TiW3 (R-3m) by DFT (PBE) → electronic DOS in a window of about ±0.2 eV centered on the Fermi energy 0.863 states/eV per atom, ⟨v_F⟩ 4.790 10⁵ m/s
PbSnSe3, sheet, +1.2% uniaxial strain in its plane, at right angles to a shortest lattice vector by rev-vdW-DF2 → electronic DOS in a window of about ±0.2 eV centered on the Fermi energy 0.376 states/eV per atom, strain energy per atom 0.632 meV atom⁻¹, uniaxial stress (tension positive) 0.548 N/m
MnV (Pm-3m) by DFT (r2SCAN) → electronic DOS in a window of about ±0.2 eV centered on the Fermi energy 0.268 states/eV per atom, ⟨v_F⟩ 5.845 10⁵ m/s
AgIn (P4/mmm) by revPBE → electronic DOS in a window of about ±0.2 eV centered on the Fermi energy 0.330 states/eV per atom, ⟨v_F⟩ 12.03 10⁵ m/s
TiHf2VSi4 (Pmmm) by RPBE → electronic DOS in a window of about ±0.2 eV centered on the Fermi energy 0.557 states/eV per atom
PtPdNi2Si4 (Pm) by rSCAN → electronic DOS in a window of about ±0.2 eV centered on the Fermi energy 0.236 states/eV per atom
AgCu2Al (F-43m) by DFT (PBE) → electronic DOS in a window of about ±0.2 eV centered on the Fermi energy 0.272 states/eV per atom, ⟨v_F⟩ 12.32 10⁵ m/s
ordered Ga0.5Al0.25In0.25As0.75Sb0.25 (Pmm2), -4.5% biaxial strain in the (010) plane by DFT (PBEsol) → electronic DOS in a window of about ±0.2 eV centered on the Fermi energy 0.095 states/eV per atom, average of the two in-plane principal stresses (tension taken as positive) -4.994 GPa
Pb2CuIn (P4/mmm), on the lattice of Pt2CuIn by vdW-DF-C09 → electronic DOS in a window of about ±0.2 eV centered on the Fermi energy 0.292 states/eV per atom, ⟨v_F⟩ 12.59 10⁵ m/s
InMnO3 (P63/mmc), -2.4% biaxial strain in the (0001) plane by TPSS (remark: not the ground state) → electronic DOS in a window of about ±0.2 eV centered on the Fermi energy 0.155 states/eV per atom, spin polarization near E_F -13.34 %, largest on-site spin moment 3.351 Bohr magnetons; vs measured: unstrained InMnO3 (hexagonal manganite, P63cm): ordered moment = 3.25 μB (for Mn, 1.5 K, neutron powder diffraction)
ordered W0.125Mo0.875 (P2/m), -2.4% biaxial strain in the (100) plane by DFT (PBE) → electronic DOS in a window of about ±0.2 eV centered on the Fermi energy 0.622 states/eV per atom
GaTaSi2 (R3m), at 8 GPa by DFT (PBE) → electronic DOS in a window of about ±0.2 eV centered on the Fermi energy 0.533 states/eV per atom, ⟨v_F⟩ 3.977 10⁵ m/s